DFT results

Measurements on NiCr2O4 (Fd-3m) find a saturation moment per atom of 0.0471 μB (spinel). r²SCAN+rVV10 predicts that nichromite (NiCr2O4) (remark: in its own antiferromagnetic order) has a magnetic moment of 0.00 μB/atom.

In the lab, Cs2AgBiBr6 (Fm-3m) shows a = 11.271 Å (double perovskite). PBE predicts that Cs2AgBiBr6 [Fm-3m] has an a-axis lattice constant of 11.478 Å.

As measured, Hf2InC (P63/mmc) has a Debye temperature of 330 K (211 MAX phase, calorimetric). vdW-DF3-opt2 predicts that Hf2InC MAX phase has a sound velocity, longitudinal of 4.81 km/s, a transverse sound velocity vt of 2.89 km/s and a ΘD of 367 K.

When Na2O2 (P-62m) is measured, the volume is 12.40 Å³/atom (diffraction). rev-vdW-DF2 predicts that Na2O2 [P-62m] has a volume per atom of 12.5 Å³ per atom.

PBE0 gives Tl2Hg3Se4 [C2/c] an a-axis lattice constant of 12.463 Å, a lattice parameter b of 6.926 Å, a c lattice constant of 13.938 Å and a β angle of 113.68 °.

PBEsol predicts that mullite-type BiMn2O5 (remark: in its own antiferromagnetic order) has a magnetic moment of 0.00 μB/atom.

In experiments on Ti2AlN (P63/mmc), the longitudinal speed of sound is 8.7 km/s (polycrystal, ultrasonic pulse echo), the transverse speed of sound is 5328 m/s, or 5.328 km/s (211 MAX phase) and the Debye temperature is 692 K (211 MAX phase, calorimetric). RPBE gives Ti2AlN [P63/mmc] a sound velocity, longitudinal of 8.45 km/s, a transverse sound velocity vt of 5.21 km/s and a ΘD of 718 K.

In experiments on LiMgVO4 (Cmcm), the volume is 10.80 Å³/atom (293 K, diffraction). BLYP predicts that LiMgVO4 [Cmcm] has a volume per atom of 11.3 Å³ per atom.

In the lab, BaWO4 (I41/a) shows a = 5.63, c = 12.73 Å (H0_4 type). HSE06 gives scheelite-type BaWO4 [I41/a] an a-axis lattice constant of 5.655 Å and a c lattice constant of 12.734 Å.

Experiment gives CdSe (P63mc) a volume of 28.05 Å³/atom (diffraction). vdW-DF2 gives zinc-blende CdSe [F-43m] a volume per atom of 32.2 Å³ per atom.

As measured, Bi2Te3 (R-3m) has a smallest direct gap of 0.18 eV. revPBE gives α-Bi2Te3 (remark: it relaxed far from the starting structure) a calculated minimum direct band gap of 1.21 eV.

PBEsol predicts that KV4O10 [Cmcm] has a site-resolved spin magnetic moment of V of 0.00 μB.